DFT results

According to PBEsol, BiCoTi (space group F-43m) has a density ρ of 9.963 g/cc, an average nearest-neighbor distance ⟨dNN⟩ of 2.576 Å, a lattice parameter a of 5.949 Å and a mean Bi-site bond distance (CN = 4) of 2.576 Å. According to r2SCAN, MgHg3STe3 (space group Amm2) has an average volume per atom of 32.6 Å³/atom. At the PBEsol level, Cu6Ir (space group R-3m) (+1% uniaxial strain parallel to [0001]) shows a density of states within about 0.2 eV of the Fermi energy of 0.409 states/eV per atom, an E_strain of 0.942 meV atom⁻¹ and an applied uniaxial stress (σ > 0 for tension) of 2.835 GPa. According to r2SCAN, CaSrAs4 (space group C2/m) has a density ρ of 4.765 g/cc, an average nearest-neighbor distance ⟨dNN⟩ of 2.819 Å, a lattice parameter a of 8.870 Å, a b lattice parameter of 3.793 Å, a unit cell dimension c of 9.076 Å and a β angle of the conventional unit cell of 102.7 deg. Experiment gives TaCo3 (Pm-3m) a volume of 12.36 Å³/atom (diffraction). At the PBEsol level, TaCo3 (space group P63/mmc) shows an average volume per atom of 11.5 Å³/atom. At the MACE-MPA-0 (machine-learned potential) level, NiTaSrAs2 (space group I-4m2) shows a C44 of 13.90 GPa, a Poisson's ratio (Hill) of 0.350, a longitudinal wave speed cL in a polycrystal of 3.724 km/s, a shear sound speed (polycrystalline) of 1.788 km/s and a θD from the mean sound velocity of 215.8 K. According to PBEsol, Ga4Co6OsMn (space group I4/mmm) has a magnetic moment per atom of 0.14 Bohr magnetons per atom. According to HSE06, La4SbP2S (space group P2/m) has a density of states within about 0.2 eV of the Fermi energy of 0.251 states/eV per atom, a G_Hill of 43.87 GPa, a Hill Young's modulus EH of 109.5 GPa, a Poisson's ratio (Hill) of 0.247, a longitudinal wave speed cL in a polycrystal of 4.847 km/s and a shear sound speed (polycrystalline) of 2.808 km/s.